First-principles data

rutile vanadium dioxide, magnetic ordering: ferromagnetic by PBE → volume 10.0 Å3/atom [experiment: VO2 (P42/mnm): volume 9.77 Å³/atom (diffraction)]
tetragonal AlGaSb2 (P-4m2) by PBE+D3(BJ) → volume 28.9 Å3/atom
monoclinic Ta3Nb4VN8 (Cm), (001) plane strained biaxially by -2.4% by r²SCAN → volume 10.2 Å3/atom
trigonal Fe4Ta2O9 (P-3c1), (0001) plane strained biaxially by +1.5% by MACE-MPA-0 (machine-learned potential) → volume 12.0 Å3/atom
tetragonal GeSiO4 (I4_1md) by PET-MAD-S 1.6+D3(BJ) (machine-learned potential) → volume 8.5 Å3/atom
rhombohedral Hf2W2C3 (R-3m), [0001] axis strained uniaxially by +1.5% by PET-OMat-S (machine-learned potential) → volume 12.9 Å3/atom
GeTe (F-43m) by optB88-vdW → volume 39.4 Å3/atom [experiment: GeTe (Fm-3m): volume 27.27 Å³/atom (diffraction)]
orthorhombic CaSn2O5 (Cmcm) by rigid-ion Morse (force field) → volume 14.2 Å3/atom
B11 TiCu by EAM (force field) → volume 14.8 Å3/atom [experiment: volume 14.22 Å³/atom (diffraction)]
CdZnSeTe (P3m1), +1.6% uniaxial strain along [11-20] by PET-OMAD-S (machine-learned potential) → volume 28.3 Å3/atom
monoclinic InGaAl2Sb4 (Cm) by PBE → volume 31.6 Å3/atom
La2NiZnSb4 (P-4m2), at 8 GPa by MACE-MPA-0 (machine-learned potential) → volume 23.0 Å3/atom
monoclinic Zn3GeO4 (Cm), pressure: 8 GPa by PBEsol → volume 11.8 Å3/atom
tetragonal K2MnHgF6 (I4/mmm) by PBE+U → volume 17.3 Å3/atom
trigonal sulfur (P3_221) by MACE-MPA-0+D3(BJ) (machine-learned potential) → volume 25.7 Å3/atom [experiment: S (Fddd): volume 26.15 Å³/atom (293 K, diffraction)]
rhombohedral Li3RuNi3O8 (R-3m) by r2SCAN+rVV10 → volume 9.2 Å3/atom
SiO2 (P6222), +2.4% biaxial strain in the (10-10) plane by PBEsol → volume 14.3 Å3/atom [experiment: unstrained SiO2 (P6222): volume 13.23 Å³/atom (diffraction)]
TiMo2Si6 (C222) by PET-OMat-S (machine-learned potential) → volume 13.7 Å3/atom
Ba2SrTi3O9 (Cmmm), at 5 GPa by PBEsol → volume 12.0 Å3/atom
ferroelectric lithium tantalate (R3c) by PET-MAD-S 1.6+D3(BJ) (machine-learned potential) → volume 10.3 Å3/atom [experiment: volume 10.56 Å³/atom (diffraction)]
Ga4As3Sb (Cm) by MACE-MPA-0 (machine-learned potential) → volume 25.2 Å3/atom
monoclinic HfTi3O8 (C2/m), [010] axis strained uniaxially by +3% by PET-MAD-S 1.6 (machine-learned potential) → volume 11.0 Å3/atom
tetragonal SnWO5 (I4mm) by r²SCAN → volume 18.5 Å3/atom
rock-salt HfN (Fm-3m), at 3 GPa by PET-OMat-S (machine-learned potential) → volume 11.5 Å3/atom [experiment: HfN (Fm-3m) at ambient pressure: volume 11.53 Å³/atom (diffraction)]